{"compound": "cubic LAO", "system": "+2.25% biaxial strain in the (001) plane, other dimensions held", "method": "GGA-PBE", "calculated bandgap energy [eV]": 3.3, "experiment": "unstrained LaAlO3 (R-3c): band gap = 5.6 eV (single crystal, optical measurement)"}
{"compound": "TaSbO5", "space_group": "#6", "system": "+1.6% biaxial strain in the (100) plane", "method": "GLLB-SC", "calculated bandgap energy [eV]": 3.3}
{"compound": "Fe-Pt-Ni compound FePtNi", "space_group": "#156", "system": "-0.5% biaxial strain in the (0001) plane", "method": "WC", "calculated bandgap energy [eV]": 0.0}
{"compound": "LaAs2AlO6", "space_group": "#146", "system": "at 7.5 GPa", "method": "SCAN", "calculated bandgap energy [eV]": 3.6}